Calculated properties

At the r²SCAN level, LaAs5 (P21/m) shows a V/N of 24 Å3/atom.

At the r²SCAN level, Ti18BC15 (C2/m) shows a V/N of 11 Å3/atom.

At the HSE06 level, CdSiN2 (Pmc21) shows a V/N of 12 Å3/atom.

At the r²SCAN level, HfZrSb (I4/mmm) shows a V/N of 22 Å3/atom.

At the r2SCAN+U level, Ba7Cu24SnO32 (Fmm2) shows a V/N of 15 Å3/atom.

At the r²SCAN level, ScGeO3 (P-31m) shows a V/N of 14 Å3/atom.

According to r²SCAN, Zn2GeON2 (P63mc) has a V/N of 11 Å3/atom.

At the r2SCAN+rVV10 level, Hg2Cd3TeSe4 (Imm2) shows a V/N of 30 Å3/atom.

According to r²SCAN, ytterbium dibromide (Pbca) has a V/N of 30 Å3/atom. In experiments on YbBr2 (Pnnm), the volume is 33.46 Å³/atom (diffraction).

According to r²SCAN, A-site-ordered perovskite SmCu3Mn4O12 has a V/N of 10 Å3/atom.

At the r²SCAN level, HoFeSi3 (Cmmm) shows a V/N of 17 Å3/atom.

According to r²SCAN, YHf5N4 (C2/m) has a V/N of 15 Å3/atom.

According to r²SCAN, NdMn2 (Ama2) has a V/N of 21 Å3/atom.

According to r2SCAN0, Ba16PO15 (Im-3m) has a V/N of 22 Å3/atom.

According to r2SCANh, Ag18In9Al8BO36 (P-3m1) has a V/N of 13 Å3/atom.

At the PBEsol level, CsCl-type TiBe shows a V/N of 12 Å3/atom.